VRu2Zn in Fm-3m, at 10 GPa / GGA-PBEsol / atomic volume 13 Å^3/atom
Be4Te3O in P-43m / SCAN+rVV10 / atomic volume 17 Å^3/atom
CsRbInGaO4 in I-4 / MACE-MPA-0 (machine-learned potential) / atomic volume 19 Å^3/atom
magnesium zirconium oxide Mg2ZrO4 in Pbam / PET-MAD-S 1.6 (machine-learned potential) / atomic volume 11 Å^3/atom
CsCl-type ZrZn / r2SCAN+SOC / atomic volume 18 Å^3/atom [experiment: volume = 18.56 Å³/atom (diffraction)]
NaZnCdGaO4 in I-4 / vdW-DF3-opt2 / atomic volume 13 Å^3/atom
titanium nitride Ti3N4 in Pnma / r²SCAN / atomic volume 10 Å^3/atom
francium yttrium selenide FrYSe2 in R-3m, +1.6% uniaxial strain along [11-20] / PET-MAD-S 1.6 (machine-learned potential) / atomic volume 34 Å^3/atom
intermetallic TiNi4 in I4/m / HSE / atomic volume 11 Å^3/atom
intermetallic CrMo4 in R-3m / AM05 / atomic volume 14 Å^3/atom
BePbCd2S4 in I-42m / HSE / atomic volume 24 Å^3/atom
intermetallic W3Zn in Pm-3n / GGA-PBEsol / atomic volume 15 Å^3/atom
Y2Ag2Se3S in Cm, at 8 GPa / mBEEF / atomic volume 22 Å^3/atom
ordered FrMnBr0.5Cl2.5 in Amm2 / r²SCAN (remark: not the ground state) / atomic volume 31 Å^3/atom
GeSiCSn in Cc, at 5 GPa / B3PW91 / atomic volume 17 Å^3/atom
ordered LiTa0.5Nb0.5O3 in Amm2, +1% biaxial strain in the (001) plane / r²SCAN / atomic volume 14 Å^3/atom
intermetallic Sc3Zn2In in P4/mmm / r²SCAN / atomic volume 20 Å^3/atom
intermetallic TaMn2Ga in P4/mmm / PET-OMat-S (machine-learned potential) / atomic volume 14 Å^3/atom
intermetallic Y2Pt2Ag in Immm / PET-OMat-S (machine-learned potential) / atomic volume 22 Å^3/atom
ordered In0.6Al0.4P0.6Sb0.4 in R3m / PET-OMat-S+D3(BJ) (machine-learned potential) / atomic volume 27 Å^3/atom
IrCoGeSi in Pmn21 / optB86b-vdW / atomic volume 14 Å^3/atom
AlSiP in Cm / r²SCAN / atomic volume 21 Å^3/atom
AsTeS2 in P1 / rVV10 / atomic volume 29 Å^3/atom
C15 TiCo2 / HISS+SOC / atomic volume 12 Å^3/atom [experiment: volume = 12.55 Å³/atom (diffraction)]